Calculated properties

When NaScS2 (R-3m) is measured, a = 3.751 Å (powder diffraction).
Task: estimate the DFT (PBEsol) result for NaScS2 in R-3m.
Answer: a-axis length 3.723 Å, cell parameter along the c axis 19.65 Å, density ρ 2.790 g cm⁻³, mean nearest-neighbor separation 2.642 Å, d_min(Na–first shell) 2.839 Å and largest Na–ligand distance in the first coordination shell 2.839 Å

Q: What does TM give for SrPdP in P63/mmc?
A: The theoretical band-gap energy is 0.00 eV.

Task: estimate the DFT-LDA result for Ru3Ir in Pmm2.
Answer: cell volume per atom 13.3 Å³/atom

Task: estimate the HISS result for Mg3MnO4 in Pmmm.
Answer: cell volume per atom 9.6 Å³/atom

Task: estimate the DFT (PBEsol) result for MnCo2Pt9 in P4/mmm.
Answer: theoretical band-gap energy 0.00 eV

Q: What does r2SCAN meta-GGA give for Ti2BN in Cmcm (+1.5% uniaxial strain along [010])?
A: The DOS near E_F (about ±0.2 eV) is 0.362 states/eV per atom, the strain energy is 2.129 meV/atom and the longitudinal stress in uniaxial tension (+) or compression (−) is 4.595 GPa.

Q: What does DFT (PBEsol) give for MgPbSSe in P-6m2 (-0.8% biaxial strain in the (0001) plane)?
A: The cell volume per atom is 22.7 Å³/atom.

Q: What does mBJ give for Mg2Ta2O7 in C2/m (-1.5% uniaxial strain along [100])?
A: The median ħω of optical transitions is 10.44 eV.

Task: estimate the HSE06+D3 result for Al3InS4F4 in P3m1.
Answer: elastic constant C13 25.41 GPa, elastic constant C33 35.08 GPa, elastic constant C44 10.04 GPa and isotropic Poisson ratio (VRH) 0.309

Q: What does GLLB-SC give for Rb4Te3Se in Pm (+1.5% biaxial strain in the (001) plane)?
A: The electron effective mass is 1.03 m₀.

When Cu (Fm-3m) is measured, the C44 is 75 GPa (single crystal, 300 K), the Poisson's ratio is 0.34 (polycrystal, 295 K), the longitudinal speed of sound is 4760 m/s (fcc), the transverse speed of sound is 2300 m/s (298 K) and the Debye temperature is 340 K (approximate value).
Q: What does AM05 give for fcc copper?
A: The elastic constant C44 is 100.8 GPa, the isotropic Poisson ratio (VRH) is 0.338, the longitudinal sound speed in the polycrystalline material is 5.264 km s⁻¹, the polycrystalline transverse sound velocity is 2.604 km s⁻¹ and the Debye temperature derived from elastic moduli is 389.1 K.

Task: estimate the DFT (PBEsol) result for KAg3CdC6N6 in P312.
Answer: direction-averaged hole mass m_h (harmonic mean) 0.798 m₀